At the rVV10 level, H₂InCl₅ in P1, triclinic shows a mean atomic volume of 23.4 Å³/atom.
At the HSE06+D3(BJ) level, VOBr (vanadium(III) oxybromide) in Pmmn, orthorhombic shows a largest single-site spin moment (m_max) of 1.881 μB.
According to r2SCAN, Pb5SSe4 in C2/m has a ΔE_f of -0.68 eV/atom.
According to r2SCAN, rhombohedral lanthanum gallate has a unit cell dimension a of 5.539 Å, a unit cell dimension c of 13.36 Å, a volumetric mass density of 7.204 g/cm^3, an average nearest-neighbour interatomic distance of 2.068 Å, a minimum first-shell distance around O of 1.979 Å and a d_max from O to its first coordination shell of 1.979 Å. In the lab, LaGaO3 (R-3c) shows a = 5.579, c = 13.54 Å (high-temperature, LaAlO3 type, high-temperature phase, hexagonal axes). In the lab, LaGaO3 (perovskite, Pnma) shows a density of 7.208 g/cm³ (from unit-cell volume).
According to HSE12s, NbVN₂ in Imm2, orthorhombic (+2.4% uniaxial strain parallel to [001]) has a computed bandgap energy of 0.00 eV.
At the TASK level, MgHgBeS₃ in Imm2, orthorhombic (-4.5% (001) biaxial strain, out-of-plane dimension fixed) shows a computed minimum direct energy gap of 2.878 eV.
At the PBEsol level, SnGeCO₆ in P312, trigonal shows a hole effective mass m_h* harmonically averaged over directions of 2.428 m_e.
According to rev-vdW-DF2, K2PdBr4 in I4/mmm has a mean atomic volume of 33.1 Å³/atom. Experimentally, K2PdBr4 (P4/mmm) has a volume of 33.79 Å³/atom (diffraction).
At the PET-OMAD-S+D3(BJ) (machine-learned potential) level, Ga₆P₂As₃Sb in Pmm2, orthorhombic shows an average κ_L at 300 K of 16.13 W/m-K and a Tr(κ_L)/3 at 300 K with zero isotopic mass variance of 16.37 W/m-K.
At the TASK level, Y₂ScInN₄ in Cmmm, orthorhombic shows a hole effective mass m_h* harmonically averaged over directions of 0.451 m_e.
According to PBEsol, TiAlO₃ in R3̄, rhombohedral ((0001) plane strained biaxially by +1%) has a minimum optical phonon frequency ω_min at the Γ point (imaginary modes negative) of 57.90 cm^-1.
According to HISS+SOC, Hf₃Zr in Pmm2, orthorhombic has a computed bandgap energy of 0.00 eV.
At the LDA level, PbGe₂Br₆ in C2/m, monoclinic (remark: doubtful: it relaxed to a cell whose proportions differ from the given one's by over 8%) shows an electron band mass of 0.45 m_e.
According to PBEsol, CaAgSi₃ in I4mm, tetragonal has a minimum optical phonon frequency ω_min at the Γ point (imaginary modes negative) of 95.08 cm^-1, an ab-plane electron-phonon resistivity at 300 K of 17.38 μΩ·cm, a phonon-limited resistivity along the c axis at 300 K of 83.18 μΩ·cm, an electron-phonon coupling parameter of 0.629 and an average distance an electron travels between collisions at 300 K of 7.432 nm.
At the PET-OMat-S (machine-learned potential) level, Rh₂CuPb in Fm3̄m, cubic (remark: without LO-TO splitting) shows a maximum zone-center phonon frequency (no LO-TO splitting) of 174 cm^-1.
According to r2SCAN+D3(BJ), SnPtS2Te2 in P2/m (-1.2% uniaxial strain along [100]) has a d_max from Te to its first coordination shell of 2.852 Å and an average transverse strain of 0.194 %.